First-principles data

1. monoclinic Sn₃Si₂GeN₈ (space group Cm, monoclinic), under 5 GPa pressure: PBEsol electron effective mass m* 0.29 m_e
2. trigonal PbCd₂SeTe₂ (space group P3m1, trigonal), under 0.5 GPa pressure: r2SCAN+SOC electron effective mass m* 1.52 m_e
3. GaSeTe (space group P1): LDA electron effective mass m* 0.14 m_e
4. C2H6N4Se2 (space group P21/c): rev-vdW-DF2 electron effective mass m* 2.88 m_e
5. trigonal Na₂PtC₆N₆ (space group P-31m, trigonal), (0001)-plane biaxial strain: +1.5%, cell clamped out of plane: r2SCAN electron effective mass m* 3.55 m_e
6. scheelite-type CaSeO₄, constrained to the CaMoO₄ lattice: r2SCAN electron effective mass m* 0.54 m_e
7. trigonal HfSn₂SSe₅ (space group P3m1, trigonal), uniaxial strain ∥ [1-100]: +1.5%: r2SCAN+D3(BJ) electron effective mass m* 0.42 m_e
8. orthorhombic RbGeCl₃ (space group Cmcm, orthorhombic): WC electron effective mass m* 0.55 m_e
9. GaAl5P5As (space group P3m1): HSE06 electron effective mass m* 0.32 m_e
10. monoclinic ordered Ge₀.₇₅Si₀.₂₅ (space group C2/m, monoclinic): PBEsol (remark: doubtful) electron effective mass m* 0.17 m_e
11. cubic CO₂ (space group Pa-3, cubic), under 6 GPa pressure: rVV10 electron effective mass m* 0.86 m_e
12. rhombohedral K₂TeI₆ (space group R-3, rhombohedral): LDA electron effective mass m* 0.50 m_e
13. RbKSrCr2O8 (space group R3m), +4.5% biaxial strain in the (0001) plane: r2SCAN+rVV10 electron effective mass m* 3.05 m_e
14. MoSe2 (space group P-6m2), at 1.5 GPa: GFN1-xTB (tight binding) (remark: doubtful: it relaxed to a cell whose proportions differ from the given one's by over 8%) electron effective mass m* 1.15 m_e; vs measured: MoSe2 (1H monolayer, P63/mmc): electron mass = 0.8 m_e (monolayer, temperature dependence of Shubnikov-de Haas oscillation amplitude)
15. MgPb2ZnSe4 (space group I-4): TASK electron effective mass m* 0.50 m_e
16. GaBr2I (space group C2/m), at 6 GPa: r2SCAN+D3(BJ) (remark: doubtful) electron effective mass m* 1.03 m_e
17. tetragonal Pb₂TiO₄ (space group I4/mmm, tetragonal): GLLB-SC (remark: doubtful) electron effective mass m* 0.85 m_e
18. monoclinic CsK₂TlCl₄ (space group P2/m, monoclinic), under biaxial strain of +1% in the (010) plane: PBEsol electron effective mass m* 0.66 m_e
19. monoclinic C₁₄H₈O₂ (space group P2₁/c, monoclinic): r2SCAN electron effective mass m* 3.31 m_e
20. Pb2LiCuS2F2 (space group P-4m2), -1.2% biaxial strain in the (001) plane: r2SCAN electron effective mass m* 0.41 m_e
21. triclinic C₁₂H₁₂N₂O₂ (space group P-1, triclinic), under 3 GPa pressure: r2SCAN+rVV10 electron effective mass m* 1.99 m_e
22. triclinic C₂₆H₁₀F₂N₄S₂ (space group P-1, triclinic): HLE17 (remark: doubtful) electron effective mass m* 2.09 m_e
23. CaGa4O7 (space group C2/c), +2.4% uniaxial strain along [100]: r2SCAN electron effective mass m* 0.37 m_e
24. monoclinic C₁₆H₆S₆ (space group C2/c, monoclinic), under 1.5 GPa pressure: EV93 (remark: doubtful) electron effective mass m* 3.05 m_e